Formula & Symmetry & Case & Functional & Remark & Result & lab value \\
\hline
ordered Zn₀.₂Hg₀.₈Se₀.₄Te₀.₆ & I4̄m2, #119 & - & PET-MAD-S 1.6 (machine-learned potential) & - & minimum optical phonon frequency ω_min at the Γ point (imaginary modes negative) 22.05 cm^-1 & - \\
CdSnSe₂ & P4/mmm, #123 & - & r2SCAN & - & minimum optical phonon frequency ω_min at the Γ point (imaginary modes negative) 37.20 cm^-1 & - \\
TaGaP & P4/nmm, #129 & - & r2SCAN & - & E_f -0.50 eV per atom & - \\
Hf₂CdC & R3̄m, #166 & - & PBEsol+SOC & - & DOS within ~0.2 eV of E_F 0.442 states/eV per atom & - \\
HfGeO₄ & I4₁/a, #88 & +2.4% uniaxial strain along [100] & r2SCAN & without LO-TO splitting & highest-frequency Γ mode without LO–TO splitting 789 cm^-1 & - \\
rock-salt TlBr & Fm-3m & - & PBEsol & - & mean atomic volume 35.2 A^3/atom & TlBr (Pm-3m): volume = 31.52 Å³/atom (diffraction) \\
CaZn₂GaSi & I4mm, #107 & - & PBEsol+D3(BJ)+U & - & DOS within ~0.2 eV of E_F 0.197 states/eV per atom & - \\
CsO₄I & F4̄3m, #216 & - & RS-DDH & - & theoretical electronic band gap 7.20 eV & - \\
ZnCuAl & Ama2, #40 & on the lattice of AuCuAl & r2SCAN & - & mean distance to the closest neighbouring atom 2.632 angstrom; mean Zn-site bond distance (CN = 12) 2.735 angstrom & - \\
Pb₃Sn₃S₂Se₄ & P3̄m1, #164 & - & HSE06 & - & theoretical electronic band gap 0.18 eV & - \\
Ga2SeSTe & Cc & - & PBEsol & - & mean atomic volume 26.7 A^3/atom & - \\
Li3WO3F3 & R3 & - & LDA & - & theoretical electronic band gap 4.63 eV & - \\
ordered Cd₀.₅Zn₀.₅Se & Pmc2₁, #26 & - & r2SCAN & - & minimum optical phonon frequency ω_min at the Γ point (imaginary modes negative) 37.21 cm^-1 & - \\
NiCuPb₂ & P3̄m1, #164 & - & r2SCAN & - & DOS within ~0.2 eV of E_F 0.508 states/eV per atom; average v_F 7.586 10⁵ m/s & - \\
YCuSSe & P3m1, #156 & - & HSE03 & - & theoretical minimum direct band gap 2.602 eV & - \\
Mg2CdSnTe4 & P2/m & - & PBEsol & - & compression modulus 50 GPa & - \\
ordered Hf₀.₈Zr₀.₂ & I4/m, #87 & - & HSE06 & - & compression modulus 99 GPa & - \\
WRuIrCo & Pmmm & - & HSE06 & - & minimum optical phonon frequency ω_min at the Γ point (imaginary modes negative) 93.87 cm^-1 & - \\
HfTi₅C₃ & P31m, #157 & - & PBEsol & without LO-TO splitting & highest-frequency Γ mode without LO–TO splitting 672 cm^-1 & - \\
CaPb₂MoO₆ & C2/m, #12 & - & HSE06 & - & E_f -1.83 eV per atom & - \\
ordered MgS₀.₅Te₀.₅ & R3m, #160 & - & HSE06 & - & theoretical minimum direct band gap 2.325 eV & - \\
AlB₂N₃ & P6₃mc, #186 & -1% biaxial strain in the (0001) plane & r2SCAN & - & minimum optical phonon frequency ω_min at the Γ point (imaginary modes negative) 127.4 cm^-1; isotropic average of the lattice thermal conductivity tensor at room temperature 117.2 W/(m·K); phonon thermal conductivity perpendicular to the c-axis at room temperature 139.0 W/(m·K); lattice thermal conductivity in the c direction at room temperature 73.61 W/(m·K); average lattice thermal conductivity of the isotopically pure crystal at room temperature 125.7 W/(m·K) & - \\
CaWO4 & I41/a & -1% uniaxial strain along [001] & HSE06 & - & mean atomic volume 13.1 A^3/atom & unstrained CaWO4 (I41/a): volume = 13.03 Å³/atom (diffraction) \\
Sc₃CuAl₃Si₂ & P6̄2m, #189 & - & PBEsol & without LO-TO splitting & highest-frequency Γ mode without LO–TO splitting 357 cm^-1 & - \\
CuF₃ & R3̄c, #167 & +2.4% biaxial strain in the (10-10) plane & r2SCAN & - & lattice constant c 13.24 angstrom; mass density 4.084 g/cm³; mean distance to the closest neighbouring atom 1.855 angstrom; lattice strain perpendicular to the (101̄0) planes -1.319 % & - \\
TiNb₃ & Fm3̄m, #225 & on the lattice of TiW3 & r²SCAN-L & - & DOS within ~0.2 eV of E_F 1.675 states/eV per atom; average v_F 4.317 10⁵ m/s & - \\
LaNi₂P₂ & I4/mmm, #139 & -1% biaxial strain in the (001) plane & PET-MAD-S 1.6 (machine-learned potential) & - & ΔE vs. the undeformed cell 1.758 meV atom⁻¹; mean in-plane normal stress in the tension-positive convention -1.729 GPa & - \\
Nb3Co2Cu & P-3m1 & +1% uniaxial strain along [11-20] & r2SCAN & - & minimum optical phonon frequency ω_min at the Γ point (imaginary modes negative) 110.7 cm^-1 & - \\
CuGaSn & F-43m & - & HSE06 & - & DOS within ~0.2 eV of E_F 0.298 states/eV per atom; average v_F 13.76 10⁵ m/s & - \\
ordered Cs₀.₅Na₀.₅MgAs & P4mm, #99 & - & PET-OMat-S (machine-learned potential) & - & G_Hill 10.83 GPa; E_VRH 27.46 GPa; elastic modulus C11 57.21 GPa; elastic modulus C12 3.55 GPa; elastic modulus C13 9.49 GPa; elastic modulus C33 26.29 GPa & - \\
Rb₂AuCl & Fm3̄m, #225 & on the lattice of Cs2AuCl & HSEsol & - & theoretical electronic band gap 3.87 eV & - \\
GaAlN2 & R-3m & at 4.5 GPa & r2SCAN & - & relative volume change -1.659 % & - \\